r2SCAN gives Ag1 Fe1 Se2 (Pna2_1) an average volume per atom of 24.1 A^3/atom.
HSE06 predicts that Ba1 La1 Li1 O6 W1 (P31c) has an average volume per atom of 14.0 A^3/atom.
r2SCAN predicts that Al1 Ga1 S3 (P31c) has an average volume per atom of 20.9 A^3/atom.
r2SCAN gives Ge2 Hf5 N4 (P-6m2) an average volume per atom of 13.7 A^3/atom.
HSE06 gives Al1 Ga1 Te3 (Cm) an average volume per atom of 32.5 A^3/atom.
r2SCAN gives Al3 F24 Gd1 In11 Na1 (Cmmm) an average volume per atom of 18.2 A^3/atom.
r²SCAN+rVV10 predicts that Ga1 In1 Rh2 (P4/mmm) has an average volume per atom of 14.8 A^3/atom.
r2SCAN gives RbZn2VMoO8 (P21/c) an average volume per atom of 18.2 A^3/atom.
HSE06 predicts that rock salt BaSe (Fm-3m) has an average volume per atom of 36.5 A^3/atom. When BaSe (Fm-3m) is measured, the volume is 35.94 Å³/atom (diffraction).
r²SCAN+D4 predicts that Cl1 O4 Te1 V1 (P2_1) has an average volume per atom of 15.9 A^3/atom.
r2SCAN predicts that As1 Sc1 Se1 (P4/nmm) has an average volume per atom of 19.6 A^3/atom.
r2SCAN gives Ti18Al5Ge7N9 (Cm) an average volume per atom of 13.3 A^3/atom.
r2SCAN predicts that Ge1 N8 Si5 (Cc) has an average volume per atom of 10.7 A^3/atom.
r2SCAN gives K1 O6 Sc4 (P2_1/m) an average volume per atom of 14.1 A^3/atom.
r2SCAN predicts that Li14 Mn1 N5 (Cmmm) has an average volume per atom of 11.0 A^3/atom.
r²SCAN+rVV10 gives Cd4 Mg1 S5 (I-4) an average volume per atom of 24.4 A^3/atom.
r²SCAN+rVV10 gives Ge2 Ni2 Sr1 (I4/mmm) (spin polarisation off) an average volume per atom of 17.6 A^3/atom.
r²SCAN+rVV10 gives Au3 La3 Sb4 (I-43d) an average volume per atom of 26.2 A^3/atom.
r2SCAN predicts that Y3BiO6 (P-1) has an average volume per atom of 15.7 A^3/atom.
r²SCAN+rVV10 gives Cs1 Ge1 La1 S2 Th1 (P3m1) an average volume per atom of 30.9 A^3/atom.
HSE06+D3 predicts that chalcopyrite MgSnSb2 has an average volume per atom of 32.9 A^3/atom.
PBE0 predicts that Al23 Gd1 Ge6 O48 (Pm) has an average volume per atom of 9.9 A^3/atom.
r²SCAN+rVV10 predicts that NaTaN2 (R-3m) has an average volume per atom of 11.8 A^3/atom.
r2SCAN gives Al2 Fe5 Ti1 (P4/mmm) an average volume per atom of 12.5 A^3/atom.
r2SCAN predicts that Sc7Ga(AsO4)8 (Cmm2) (no spin) has an average volume per atom of 11.4 A^3/atom.
r2SCAN predicts that Ca1 La1 P1 S6 Si1 (R3) has an average volume per atom of 26.0 A^3/atom.
r²SCAN+rVV10 predicts that Br3 Ti1 (Fddd) has an average volume per atom of 28.0 A^3/atom. Experimentally, Br3 Ti1 (R-3) has a volume of 28.21 Å³/atom (diffraction).
r²SCAN+rVV10 predicts that C3 In2 Zr4 (P-3m1) has an average volume per atom of 16.7 A^3/atom.
r2SCAN predicts that Hg1 S4 Ti3 (P2) has an average volume per atom of 18.5 A^3/atom.
r2SCAN gives Ni3 Sn8 (P4/mmm) an average volume per atom of 21.7 A^3/atom.
r2SCAN predicts that Ca1 F1 N4 P1 Y2 (I4/mcm) has an average volume per atom of 12.1 A^3/atom.
r2SCAN predicts that Ga2 In3 Li3 Nb4 O8 (P3) has an average volume per atom of 13.2 A^3/atom.